Simulation summary

PtAuIn2Ge2 (R-3m) by PBE → lattice constant a 4.374 Å, lattice parameter c 23.93 Å, density ρ 9.636 g cm⁻³, mean distance to the closest neighbouring atom 2.725 Å, shortest In–neighbor distance in the first coordination shell 2.763 Å, d_max from In to its first coordination shell 3.518 Å
GeSb2Te4 (R3m), +3% biaxial strain in the (0001) plane by rev-vdW-DF2 → lattice constant a 4.407 Å, lattice parameter c 39.98 Å, density ρ 6.123 g cm⁻³, mean distance to the closest neighbouring atom 3.023 Å, shortest Sb–neighbor distance in the first coordination shell 3.041 Å, d_max from Sb to its first coordination shell 3.237 Å; vs experiment: unstrained GeSb2Te4 (stable, layered, R-3m): density 6.467 g/cm³ (calculated from lattice parameters)
CaAl2HfO6 (R32), under 2.5 GPa pressure by r2SCAN → lattice constant a 5.178 Å, lattice parameter c 12.45 Å, density ρ 6.350 g cm⁻³, mean distance to the closest neighbouring atom 1.922 Å, shortest O–neighbor distance in the first coordination shell 1.841 Å, d_max from O to its first coordination shell 2.030 Å
RbLi2FeO3 (Cmcm) by PBE+U → lattice constant a 8.856 Å, cell length b 6.755 Å, lattice parameter c 6.140 Å
Mo2IrCu (Pmm2), under 8 GPa pressure by PBEsol → lattice constant a 2.678 Å, cell length b 4.321 Å, lattice parameter c 4.711 Å, density ρ 13.63 g cm⁻³, mean distance to the closest neighbouring atom 2.654 Å
Ge2Sb2Se5 (Cm) by r2SCAN → lattice constant a 12.71 Å, cell length b 5.705 Å, lattice parameter c 8.974 Å, density ρ 5.423 g cm⁻³, mean distance to the closest neighbouring atom 2.615 Å, ∠(a, c) of the conventional cell 132.5 degrees
MoSiC2 (P-4m2) by PBEsol → lattice constant a 3.116 Å, lattice parameter c 4.774 Å, density ρ 5.302 g cm⁻³, mean distance to the closest neighbouring atom 1.934 Å, shortest Mo–neighbor distance in the first coordination shell 2.026 Å, d_max from Mo to its first coordination shell 2.026 Å
CdSnTe2 (Cmmm) by PBE → lattice constant a 6.246 Å, cell length b 18.69 Å, lattice parameter c 6.246 Å, density ρ 6.646 g cm⁻³, mean distance to the closest neighbouring atom 3.082 Å, shortest Cd–neighbor distance in the first coordination shell 3.038 Å
In4TeSe2S (P3m1) by PBE+D3(BJ) → lattice constant a 4.073 Å, lattice parameter c 16.64 Å, density ρ 5.397 g cm⁻³, mean distance to the closest neighbouring atom 2.680 Å
Cu2AlGaO4 (P-3m1), at 3 GPa by PBEsol → lattice constant a 2.890 Å, lattice parameter c 11.34 Å, density ρ 5.827 g cm⁻³, mean distance to the closest neighbouring atom 1.867 Å, mean distance between the aluminum site and the 6 closest atoms 1.919 Å
Sr4VOsO8 (Cmmm) by PBE+U → lattice constant a 5.484 Å, cell length b 5.540 Å, lattice parameter c 12.87 Å
Mo4GaSe8 (F-43m), (111) biaxial strain, ε = -0.5% by PBEsol → lattice constant a 10.11 Å, density ρ 6.983 g cm⁻³, mean distance to the closest neighbouring atom 2.436 Å, shortest Ga–neighbor distance in the first coordination shell 2.407 Å, d_max from Ga to its first coordination shell 2.410 Å, perpendicular strain ε⊥ along the (111) normal 0.629 %; vs experiment: unstrained Mo4GaSe8 (F-43m): a = 10.175 Å (diffraction)